{"formula": "Cd4Se3S", "sg": "P-43m", "xc": "rev-vdW-DF2", "lowest zone-center optical phonon frequency (negative if imaginary) [cm-1]": 24.91}
{"formula": "GeSi3", "sg": "P3m1", "case": "(10-10)-plane biaxial strain: +1%", "xc": "GFN1-xTB (tight binding)", "lowest zone-center optical phonon frequency (negative if imaginary) [cm-1]": 79.08}
{"formula": "Zr3N4", "sg": "Fd-3m", "xc": "PBEsol", "lowest zone-center optical phonon frequency (negative if imaginary) [cm-1]": 79.64, "signed birefringence (nε − nω)": 0.000}
{"formula": "GaAlN2", "sg": "P3m1", "xc": "PBEsol", "lowest zone-center optical phonon frequency (negative if imaginary) [cm-1]": 181.4, "average ε∞": 5.127, "isotropically averaged refractive index n(λ → ∞)": 2.264, "signed birefringence (nε − nω)": 0.038, "experimental value": "Al0.5Ga0.5N (alloy, P63mc): electronic permittivity = 4.4 (film, in the basal plane, infrared ellipsometry)"}
{"formula": "B1 SiC", "case": "uniaxial strain ε = +2.4% along [111]", "xc": "GFN1-xTB (tight binding)", "lowest zone-center optical phonon frequency (negative if imaginary) [cm-1]": 242.6}
{"formula": "Tl2DyCuCl6", "sg": "Fm-3m", "xc": "SevenNet-l3i5 (machine-learned potential)", "lowest zone-center optical phonon frequency (negative if imaginary) [cm-1]": -52.22}
{"formula": "Si3C2Ge", "sg": "P3m1", "xc": "PET-MAD-S 1.6 (machine-learned potential)", "lowest zone-center optical phonon frequency (negative if imaginary) [cm-1]": 113.4}
{"formula": "Sn2P", "sg": "I41/amd", "xc": "PBE+D3(BJ)", "lowest zone-center optical phonon frequency (negative if imaginary) [cm-1]": 55.77}
{"formula": "tetragonal rutile SnO2", "case": "uniaxial strain ε = +0.8% along [001]", "xc": "MACE-MPA-0 (machine-learned potential)", "lowest zone-center optical phonon frequency (negative if imaginary) [cm-1]": 113.5}
{"formula": "BiTeCl", "sg": "P6_3mc", "xc": "PBE+D3(BJ)", "lowest zone-center optical phonon frequency (negative if imaginary) [cm-1]": 21.36}
{"formula": "NiCu3", "sg": "Fm-3m", "xc": "PET-OMat-S (machine-learned potential)", "lowest zone-center optical phonon frequency (negative if imaginary) [cm-1]": 183.1}
{"formula": "Al2InGaSe6", "sg": "P-6m2", "xc": "MACE-MPA-0+D3(BJ) (machine-learned potential)", "lowest zone-center optical phonon frequency (negative if imaginary) [cm-1]": -134.7}